First-principles data

GGA-PBE predicts that Cd2SnSiO6 (R3) has a computed Eg^dir of 1.555 eV.

AM05 predicts that MnTe (P63/mmc) has a Fermi-surface average of vF of 3.262 10⁵ m/s and a largest on-site spin moment of 3.714 μ_B. As measured, MnTe (P63/mmc) has an ordered moment of 4.62 μB (for Mn, at 2 K, by neutron diffraction, on a single crystal).

DFT-LDA predicts that InBNAs (R3m) (remark: doubtful: it includes the strain energy of another functional's geometry) has an enthalpy of formation of -0.21 eV/atom.

GW (G0W0@PBE) predicts that Pb₂HfTiO₆ (Imm2) has a computed Eg^dir of 4.177 eV.

DFT-LDA predicts that HgZnPI (Pmm2) (+2% isotropic strain within the (001) plane) has a hole conductivity effective mass (directional harmonic mean) of 0.388 m0, a strain energy per atom of 5.252 meV per atom and a mean in-plane stress (negative in compression) of 1.526 GPa.

revPBE gives CsCl-type RuAl a volume of 13.7 A^3/atom. When RuAl (Pm-3m) is measured, the volume is 13.39 Å³/atom (diffraction).

GGA-PBEsol predicts that Hf₂CSi (Pmc2₁) has an enthalpy of formation of -0.45 eV/atom.

GGA-PBEsol gives IrCu₂Al (R3m) (pressurized to 7.5 GPa) a mean density of states in a window of roughly ±0.2 eV centred on EF of 0.436 states/eV per atom.

GGA-PBE predicts that Li₂TaNbS₆ (R3) (+2% isotropic strain within the (0001) plane) has a strain energy per atom of 4.453 meV per atom and a mean in-plane stress (negative in compression) of 1.791 GPa.

GGA-PBE gives alpha-MnS (Fm-3m) (on the lattice of MnSe) a mean density of states in a window of roughly ±0.2 eV centred on EF of 0.438 states/eV per atom, a Fermi-surface average of vF of 4.645 10⁵ m/s, a spin polarization near the Fermi level of 16.94 % and a largest on-site spin moment of 4.190 μ_B. As measured, unstrained MnS (α, Fm-3m) has an ordered moment of 5 μB (for Mn, 4.2 K).

GGA-PBEsol predicts that rhombohedral KNbO₃ (R3m) (pressurized to 2 GPa) has a minimum optical phonon frequency ω_min at the Γ point (imaginary modes negative) of 178.6 cm-1, a mean electronic dielectric constant ε∞ of 5.666, a directionally averaged long-wavelength refractive index of 2.380 and an optical birefringence (extraordinary minus ordinary) of -0.074. Measurements on KNbO3 (Amm2) at ambient pressure find an electronic permittivity of 4.5 (single crystal, at 1060 nm, square of refractive index at 1.06 um), a refractive index of 2.2 (single crystal, at 633 nm) and a size of the birefringence of 0.1478 (single crystal).

GGA-PBEsol gives AgAuO (Cmme) a mass per unit volume of 10.38 g/cm³, a mean nearest-neighbour distance of 2.034 Å, a lattice parameter along the a axis of 6.359 Å, a b lattice parameter of 7.607 Å, a lattice constant c of 4.243 Å and an Ag-site bond length averaged over the 2 nearest neighbours of 2.110 Å.

GFN1-xTB (tight binding) gives CoNiSi₂ (Pmn2₁) (+1% isotropic strain within the (100) plane) a strain energy per atom of 1.071 meV per atom and a mean in-plane stress (negative in compression) of 1.562 GPa.

GGA-PBEsol gives Sc₂GaBN₄ (Imm2) a mean density of states in a window of roughly ±0.4 eV centred on EF of 0.114 states/eV per atom.

r²SCAN gives Ge₃Sn (P4̄m2) a mean density of states in a window of roughly ±0.2 eV centred on EF of 0.032 states/eV per atom, a GH of 41.95 GPa, a Hill Young's modulus EH of 102.2 GPa, a C11 of 119.9 GPa, a C12 of 20.10 GPa and a C13 of 40.18 GPa.

GGA-PBE predicts that SnSi₅C₄Ge₂ (P3m1) (-1.5% strain along the [11̄00] axis, no transverse cell relaxation) has a mean nearest-neighbour distance of 1.982 Å, a min. Sn–1NN distance of 2.118 Å and a distance from tin to the furthest atom in its first coordination sphere of 2.121 Å.

GGA-PBEsol predicts that cubic perovskite SnHfO₃ (remark: doubtful) has a mean nearest-neighbour distance of 2.217 Å and a Hf-site bond length averaged over the 6 nearest neighbours of 2.047 Å.

GGA-PBE predicts that cubic TlI has a mean electronic dielectric constant ε∞ of 6.590. As measured, TlI (Cmcm) has an electronic permittivity of 7.7 (square of refractive index, labelled sodium D line).

DFT-LDA gives PtNi₂ (Cmcm) a mass per unit volume of 14.71 g/cm³, a mean nearest-neighbour distance of 2.502 Å, a lattice parameter along the a axis of 3.553 Å, a b lattice parameter of 10.91 Å and a lattice constant c of 3.642 Å.

GGA-PBE predicts that Tm₃Co₂Al₆ (Pmmn) has a lattice parameter along the a axis of 5.456 Å, a b lattice parameter of 9.020 Å and a lattice constant c of 8.089 Å.

PBE+D3(BJ) gives CdIn2SnO6 (P-6m2) a mean density of states in a window of roughly ±0.2 eV centred on EF of 0.100 states/eV per atom.

DFT-LDA predicts that La₂ScAlO₆ (P4/mmm) (pressurized to 3 GPa) has a computed Eg^dir of 2.812 eV.

GGA-PBEsol gives CuMn2AsSe4 (Cm) a mass per unit volume of 5.205 g/cm³, a mean nearest-neighbour distance of 2.404 Å, a lattice parameter along the a axis of 13.90 Å, a b lattice parameter of 4.029 Å, a lattice constant c of 6.451 Å and a β (conventional cell) of 94.92 degrees.

r²SCAN predicts that CsCl-type BePd has a computed VBM–CBM gap of 0.00 eV.

GGA-PBEsol predicts that GeZr₃O₈ (C222) has an electron effective mass m* of 1.57 m0.

optB88-vdW gives h-BN (P63/mmc) (remark: doubtful) a hole conductivity effective mass (directional harmonic mean) of 0.972 m0.

PET-MAD-S 1.6+D3(BJ) (machine-learned potential) gives Ga₄Al₂SbPAs₄ (C2) (+2% isotropic strain within the (001) plane) a strain energy per atom of 5.854 meV per atom and a mean in-plane stress (negative in compression) of 2.009 GPa.

GGA-PBE gives ScVAs₂ (R3̄m) ((0001)-plane biaxial strain: +1.6%, cell clamped out of plane) a magnetic moment of 0.45 μB per atom.

DFT-LDA gives GeO₂ (C2) a computed VBM–CBM gap of 3.39 eV. In experiments on GeO2 (rutile, P42/mnm), the band gap is 4.6 eV (single crystal, spectroscopic ellipsometry).

PBE+D3(BJ) gives WSeTe (P3̄m1) (P3̄m1-type order, 25% pairs of dissimilar atoms) a volume of 21.9 A^3/atom.

GGA-PBE gives GeSiO4 (C2) a volume of 16.0 A^3/atom.

MACE-MPA-0 (machine-learned potential) predicts that NaCl-type NaH has a volume of 14.4 A^3/atom. When NaH (Fm-3m) is measured, the volume is 14.53 Å³/atom (diffraction).